Relaxed structures from a DFT study of rutile GeO2 (P42/mnm) with H on 2.08% of the O sites (1.5×10²¹ cm⁻³); periodic array of neutral dopants, at the undoped r2SCAN lattice

They can include metastable forms, forms that only their symmetry keeps from distorting, and reference structures, such as a clean host or a free molecule. Many lattices were held, and may come from another functional.

A doped cell (24 Ge, 1 H and 47 O atoms), relaxed in r2SCAN on the undoped crystal's lattice:
72
Lattice="0 8.8233 0 -8.8233 0 0 4.4117 4.4117 8.6103" pbc="T T T"
O -3.061 1.338 0.001
O -5.758 3.066 0.001
O -1.36 3.074 0
Ge -4.407 4.416 0.001
Ge -0.01 4.416 -0.001
O -3.076 5.747 0.002
O -7.485 5.762 0.001
O -1.391 7.432 0.001
O -5.75 7.464 0
Ge -4.407 8.814 -0.001
O -5.297 0.853 1.417
O -0.821 0.881 1.405
Ge -2.214 2.216 1.433
O -7.97 3.526 1.417
O -3.561 3.551 1.439
O -5.272 5.263 1.439
O -0.863 5.263 1.437
Ge -6.607 6.609 1.433
O -7.943 8.002 1.405
O -3.561 7.96 1.437
Ge -6.577 2.246 1.465
Ge -2.233 6.59 1.453
O -5.749 3.074 2.885
O -1.348 3.059 2.87
Ge -4.408 4.415 2.88
Ge -0.004 4.406 2.873
O -3.069 5.754 2.883
O 1.341 5.758 2.861
O -5.765 7.475 2.869
O -1.345 7.479 2.854
Ge -4.418 8.819 2.873
Ge 0.01 8.833 2.866
O -3.065 10.164 2.861
O 1.355 10.178 2.866
O -3.554 3.551 4.313
O 0.86 3.552 4.306
O -5.273 5.27 4.313
O -0.859 5.273 4.307
Ge -2.199 6.624 4.304
Ge 2.201 6.613 4.306
O -3.551 7.964 4.307
O 0.856 7.962 4.299
O -5.271 9.683 4.306
O -0.861 9.68 4.299
Ge -2.211 11.024 4.306
Ge 2.21 11.033 4.315
O -1.353 3.063 5.742
Ge -4.404 4.419 5.744
Ge -0.006 4.408 5.74
O -3.061 5.762 5.743
O -5.761 7.471 5.742
O -1.345 7.478 5.741
Ge -4.415 8.817 5.74
Ge -0.004 8.82 5.734
O 1.339 10.162 5.733
O -5.758 3.065 5.76
O 1.347 5.752 5.75
O -3.071 10.17 5.75
O -0.877 5.264 7.191
O 3.585 5.289 7.204
Ge -2.19 6.634 7.165
Ge 2.197 6.627 7.178
O -3.559 7.946 7.191
O 0.851 7.962 7.175
O -0.861 9.675 7.175
O 3.548 9.676 7.174
Ge -2.196 11.02 7.178
Ge 2.177 11 7.162
O -3.535 12.408 7.204
O 0.852 12.371 7.174
H -2.989 5.834 8.553
Ge 4.296 13.119 8.609
